r2SCAN meta-GGA predicts that Np2Rh2Sn [P4/mbm] (+3% uniaxial strain along [001]) has an electronic DOS in a window of about ±0.2 eV centered on the Fermi energy of 0.913 states/eV per atom, a spin polarisation near the Fermi level of 49.21 %, a largest atomic spin magnetic moment of 3.361 μB, a strain energy of 4.882 meV/atom and a uniaxial stress (tension positive) of 2.533 GPa.
DFT (PBEsol) predicts that Ta2Ag9Ni [P4/mmm, No. 123] has an electronic DOS in a window of about ±0.4 eV centered on the Fermi energy of 1.061 states/eV per atom and a spin polarisation near the Fermi level of 1.19 %.
DFT (PBEsol) gives CuScS2 [P-4m2, No. 115] an E_onset (α = 10 μm⁻¹) of 2.034 eV, a reflectance R at λ = 589 nm of 41.45 %, a 589 nm refractive index of 4.477, an optical constant k at λ = 589 nm of 0.767, a 193 nm refractive index of 1.766 and an optical constant k at λ = 193 nm of 1.476.
r²SCAN+D3(BJ) gives C3H6N2S [P21/c, No. 14] a cell volume per atom of 9.2 Å3/atom. As measured, it has a volume of 9.55 Å³/atom (120 K, diffraction).
r2SCAN meta-GGA predicts that Rh2CoPtAl4 [R-3m] (+1% biaxial strain in the (0001) plane) has a total magnetic moment per atom of 0.21 μB per atom.
r2SCAN meta-GGA gives LaPtAlGe [Cmcm, No. 63] (-2% uniaxial strain parallel to [010]) a cell volume per atom of 21.0 Å3/atom.
DFT (PBEsol) gives Fe4CoGe2 [R-3m, No. 166] an E_form of -0.15 eV per atom.
HSE06+D3(BJ) predicts that C10H12N2O4 [P-1, No. 2] has a computed energy band gap of 5.18 eV.
r²SCAN+D3(BJ)-ATM predicts that Mg4S2I3Br [Cm, No. 8] has an ε_s of 9.6.
r²SCAN+D3(BJ) predicts that HfTe2 [P63mc, No. 186] has a cell volume per atom of 31.2 Å3/atom.
PBEsol+SOC predicts that YLuBi2 [P4/mmm, No. 123] (constrained to the YUBi2 lattice) has an electronic DOS in a window of about ±0.2 eV centered on the Fermi energy of 0.164 states/eV per atom.
TASK gives Ca4ZnTe5 [R-3m] a computed minimum direct energy gap of 2.491 eV.
PET-MAD-S 1.6 (machine-learned potential) predicts that Ag2CdSiS3Te [Cm, No. 8] has an E_form of -0.48 eV per atom.
vdW-DF-cx+SOC gives cubic PuAl3 a computed energy band gap of 0.00 eV.
HSE12 predicts that LaFe2Zn2C [P4/mmm] (on the lattice of LaRu2Zn2C) has a computed energy band gap of 0.00 eV.
r2SCAN meta-GGA predicts that D03-ordered Fe3Al (+1% (111) biaxial strain) (remark: doubtful) has a m_L (most magnetic element) of 0.049 μB, a strain energy of 1.476 meV/atom and a ⟨σ_∥⟩ (tension positive) of 2.354 GPa.